Calculated properties

Q: What does PBEsol give for monoclinic Al₃In₃PAs₅ (#8) ([001] axis strained uniaxially by -1.5%)?
A: The calculated minimum direct band gap is 0.720 eV.

Task: estimate the PBE result for Hf2CoP2 (P63/mmc).
Answer: unit-cell edge length a 3.799 Å and c lattice constant 12.49 Å

Task: estimate the LDA result for ZrTiSn2 (Pmn21) (-0.75% biaxial strain in the (010) plane).
Answer: near-Fermi-level density of states (DOS, window half-width ≈ 0.2 eV) 0.360 states/eV per atom, energy relative to the unstrained structure 1.081 meV per atom and average in-plane normal stress (+ tensile, − compressive) -1.079 GPa

Task: estimate the PBE+D3(BJ) result for trigonal MoSTe (#156) ((0001) biaxial strain, ε = +0.8%).
Answer: near-Fermi-level density of states (DOS, window half-width ≈ 0.4 eV) 0.110 states/eV per atom, energy relative to the unstrained structure 1.505 meV per atom and average in-plane normal stress (+ tensile, − compressive) 1.633 GPa

Q: What does PBEsol give for tetragonal GaSc₂YN₄ (#139)?
A: The conduction-band effective mass is 0.28 mₑ.

Task: estimate the PBE result for In2PbP2 (Cmcm) (-0.8% uniaxial strain along [100]).
Answer: energy relative to the unstrained structure 0.621 meV per atom and uniaxial stress (+ tensile, − compressive) -0.880 GPa

Q: What does r2SCAN+rVV10 give for trigonal titanium(IV) sulfide (TiS₂) (#164) ((0001) biaxial strain, ε = +1.5%)?
A: The volume is 19.7 Å³/atom.
Measurements on unstrained TiS2 (P-3m1) find a volume of 18.96 Å³/atom (diffraction).

Q: What does SCAN give for rhombohedral RuTaCN (#160) (remark: doubtful: it includes the strain energy of another functional's geometry)?
A: The heat of formation is -0.37 eV per atom.

Q: What does PBEsol give for PtPdSi2 (P21/m)?
A: The near-Fermi-level density of states (DOS, window half-width ≈ 0.2 eV) is 0.235 states/eV per atom, the shear modulus (VRH average) is 77.13 GPa and the E_Hill is 202.9 GPa.

Q: What does PBE give for orthorhombic TiTa₂C₃ (#71)?
A: The unit-cell edge length a is 3.136 Å, the cell length b is 4.437 Å, the c lattice constant is 9.406 Å, the density ρ is 11.31 g/cc, the average nearest-neighbour interatomic distance is 2.204 Å and the shortest Ti–X distance (X in the first shell) is 2.202 Å.

Task: estimate the PBE result for tetragonal Zr₂Sr₃O₇ (#139) (remark: doubtful).
Answer: c lattice constant 21.10 Å

Task: estimate the PBE result for orthorhombic ordered Hf₀.₅Zr₀.₂₅Ti₀.₂₅O₂ (#25).
Answer: longest Hf bond length in the first coordination shell 2.152 Å

Q: What does PET-MAD-S 1.6+D3(BJ) (machine-learned potential) give for tetragonal AlBN₂ (#115) (+1.2% shear, axes [100] and [001]) (remark: without LO-TO splitting)?
A: The highest phonon wavenumber at q = 0 (without LO–TO splitting) is 968 cm⁻¹.

Task: estimate the LDA result for an atomically thin sheet of GaIn₅S₆ (at the lattice parameters of In₅GaSe₆) (remark: doubtful).
Answer: ionization potential (IP) 6.31 eV

Task: estimate the LDA result for NaBa3N (P63/mmc) (-1% biaxial strain in the (10-10) plane).
Answer: near-Fermi-level density of states (DOS, window half-width ≈ 0.2 eV) 0.648 states/eV per atom, energy relative to the unstrained structure 0.608 meV per atom and average in-plane normal stress (+ tensile, − compressive) -0.327 GPa

Task: estimate the PBEsol result for TiPdSi2 (P21/m) (at 6 GPa).
Answer: near-Fermi-level density of states (DOS, window half-width ≈ 0.2 eV) 0.324 states/eV per atom